Q: What does r2SCAN give for CsLiRhF$_{6}$ [P312]?
A: The net magnetic moment μ is 0.1 Bohr magnetons per atom.

Task: estimate the r2SCAN result for LaEuPd$_{2}$ [Amm2].
Answer: net magnetic moment μ 1.8 Bohr magnetons per atom

Q: What does r2SCAN give for SrTaTeO$_{6}$ [P-31c]?
A: The net magnetic moment μ is 0.0 Bohr magnetons per atom.

Task: estimate the r2SCAN+U+rVV10 result for BaAgCuCl$_{5}$ [C2/c].
Answer: net magnetic moment μ 0.0 Bohr magnetons per atom

Task: estimate the r2SCAN result for Ni$_{3}$Co$_{3}$Te$_{8}$ [R-3m].
Answer: net magnetic moment μ 0.0 Bohr magnetons per atom

Q: What does r2SCAN+rVV10 give for Ag(O2)F2 [C2/m]?
A: The net magnetic moment μ is 0.0 Bohr magnetons per atom.

Q: What does r2SCAN give for Ni$_{2}$RuPt$_{3}$ [Cmmm]?
A: The net magnetic moment μ is 0.5 Bohr magnetons per atom.

Q: What does r2SCAN give for La$_{2}$MnPd$_{3}$Ge$_{4}$ [P-4m2]?
A: The net magnetic moment μ is 0.0 Bohr magnetons per atom.

Q: What does r2SCAN+U give for K3WCl2F6 [P-3m1]?
A: The net magnetic moment μ is 0.0 Bohr magnetons per atom.

Task: estimate the r2SCAN+U result for FeCrF6 [R-3].
Answer: net magnetic moment μ 0.2 Bohr magnetons per atom

Q: What does r2SCAN give for Cr2Se3 [R-3c]?
A: The net magnetic moment μ is 1.2 Bohr magnetons per atom.

Q: What does r2SCAN give for Fe$_{2}$RuSi [Pmmm]?
A: The net magnetic moment μ is 0.0 Bohr magnetons per atom.
Experiment gives Fe2RuSi (Fm-3m) a saturation moment per atom of 1.218 μB (saturation magnetization at 5 K).

Q: What does r2SCAN+U give for Y$_{3}$Fe$_{5}$O$_{12}$ [Ia-3d]?
A: The net magnetic moment μ is 0.2 Bohr magnetons per atom.
In the lab, it shows a saturation moment per atom of 0.2508 μB (garnet, single crystal, 2 K, extraction magnetometry).

Task: estimate the r2SCAN result for Co$_{2}$FeSe$_{4}$ [Cm].
Answer: net magnetic moment μ 0.0 Bohr magnetons per atom

Task: estimate the r2SCAN result for TaMnRuPt [Pmmm].
Answer: net magnetic moment μ 0.0 Bohr magnetons per atom

Q: What does r2SCAN+rVV10 give for Rb$_{3}$Pu$_{3}$NbS$_{8}$ [R-3m]?
A: The net magnetic moment μ is 1.1 Bohr magnetons per atom.